DFT results

At the PBE level, rutile-type silicon(IV) oxide (+4.5% uniaxial strain parallel to [110]) shows a mean electronic relative permittivity of 3.439. As measured, unstrained SiO2 (amorphous) has an electronic permittivity of 2.13 (293 K, square of refractive index).
According to PBEsol, Nb6HfN7 in R-3m, rhombohedral has a formation energy of -1.3 eV/atom.
According to TPSS, PtRu in R-3m, rhombohedral (+1% equibiaxial strain in (0001), other strain components zero) has a density of states within about 0.2 eV of the Fermi level of 1.432 states/eV per atom, a mean Fermi velocity of 4.323 10⁵ m/s, an energy relative to the unstrained cell of 6.237 meV/atom and a mean in-plane stress, positive in tension of 6.860 GPa.
According to PET-MAD-S 1.6 (machine-learned potential), GaIn3P3Sb in Pm, monoclinic has an elastic Debye temperature of 272.2 K.
At the PBE level, cerium hexaboride in Pm-3m, cubic (+1% [111] uniaxial strain, lateral dimensions fixed) (remark: doubtful) shows a density of states within about 0.2 eV of the Fermi level of 0.769 states/eV per atom and a spin polarisation near the Fermi level of 69.55 %.
At the PBE level, PdIr3GeSi3 in Pm, monoclinic shows a density of states within about 0.2 eV of the Fermi level of 0.229 states/eV per atom.
At the PBEsol level, Zn4RbAs3 in P4/mmm, tetragonal (-1.6% uniaxial strain parallel to [110]) shows a mean transverse strain of 0.623 %.
At the MACE-MPA-0 (machine-learned potential) level, SrBa3O2I4 in Cm, monoclinic (-3.6% uniaxial strain parallel to [010]) shows a volume of 36 Å³/atom.
At the LDA level, L12 Ni3Ge (remark: doubtful) shows a density of states within about 0.2 eV of the Fermi level of 0.449 states/eV per atom.
According to PBEsol, ScCu2AlO4 in P-3m1 (on the lattice of ScCu2GaO4) has a static dielectric constant of 12.
According to HSE06, BaSrTi2O6 in Cm (-2% biaxial strain in the (001) plane) has a calculated smallest direct gap of 3.969 eV. Experiment gives BaSrTi2O6 (alloy, Pm-3m) a smallest direct gap of 3.96 eV (film, optical transmittance).
At the r2SCAN level, WZrK2O6 in P4/mmm, tetragonal (P = 9 GPa) shows a calculated band gap of 0.0 eV.
According to PBE, caesium chloride in Pm-3m, cubic (-4.5% equibiaxial strain in (110), other strain components zero) has a lowest optical phonon at the zone centre (negative if imaginary) of 86.10 cm⁻¹ and a mean electronic relative permittivity of 2.918. In experiments on unstrained CsCl (Pm-3m), the electronic permittivity is 2.6.
According to PBE, MoW2VSi8 in P4/mmm, tetragonal has a formation energy of -0.4 eV/atom.
According to HSE06@PBE, InGa2P3 in Cmc21 (+1% uniaxial strain along [100]) has a calculated smallest direct gap of 1.798 eV.
At the PBE level, TiPt in Pm-3m, cubic (at the lattice parameters of NiTi) (remark: without LO-TO splitting) shows a highest zone-center phonon of 233 cm-1.
At the PBEsol level, SnNa2CSiO7 in P2_1/m, monoclinic shows a volume of 13 Å³/atom.
At the PBEsol level, Li2GeWO6 in P4/m, tetragonal (remark: without LO-TO splitting) shows a highest zone-center phonon of 888 cm-1.
According to r2SCAN, Cd5SeTe4 in Imm2, orthorhombic has a calculated smallest direct gap of 0.998 eV. In experiments on Cd5SeTe4 (alloy, F-43m), the band gap is 1.43 eV (photoluminescence).
According to PBE+D3(BJ), In4O3 in P2_1/m, monoclinic has a calculated band gap of 0.0 eV.
According to PET-MAD-S 1.6 (machine-learned potential), W2NbCN2 in Cm, monoclinic has a volume of 11 Å³/atom.
According to GFN1-xTB (tight binding), MoWS4 in P-6m2, hexagonal (+0.5% uniaxial strain parallel to [0001]) (remark: doubtful: it relaxed to a cell whose proportions differ from the given one's by over 8%; without LO-TO splitting) has a highest zone-center phonon of 445 cm-1.
At the PET-OMAD-S (machine-learned potential) level, Pb4SnSe3Te2 in Cm shows a bulk modulus of 45 GPa.
According to r2SCAN, NbZrN2 in P-3m1, trigonal has a formation energy of -1.6 eV/atom.